DFT results

Formula  Symmetry  Case  Theory  Volume [Å³ per atom]  expt.
CuSbYb  P63/mmc  nonmagnetic calculation  DFT-r2SCAN  22  -
InPd3  Pm-3m  -  DFT-r2SCAN  16  -
H4K2PtRb2  I4/mmm  -  r2SCAN+rVV10  23  -
AlNbTiV  F-43m  -  DFT-r2SCAN  16  -
CaH2  Cmce  -  DFT-PBE  13  CaH2 (Pnma): volume = 12.25 Å³/atom (150 K, diffraction)
Ni2CoSe3  P63/mmc  -  DFT-r2SCAN  16  -
BaBr2  P-3m1  -  DFT-PBE  49  BaBr2 (Pnma): volume = 33.90 Å³/atom (diffraction)
Ag2LuScSi2  P-6m2  -  DFT-r2SCAN  19  -
Zr2NbMo  Cmmm  no spin  DFT-r2SCAN  19  -
Na2V3O7  P-3  -  r2SCAN+U  14  Na2V3O7 (P31c): volume = 13.60 Å³/atom (diffraction)
AsPdSe  P213  -  DFT-r2SCAN  19  volume = 18.87 Å³/atom (diffraction)
H9MoPu  P-6m2  -  DFT-r2SCAN  8  -
Cr2MnN  C2221  -  DFT-r2SCAN  12  -
AsPd8  Cmmm  -  DFT-PBE  16  -
Na3(BF4)I2  P-421m  -  DFT-PBE  22  -
CoIrO6Sr2  P-1  -  r2SCAN+U  13  -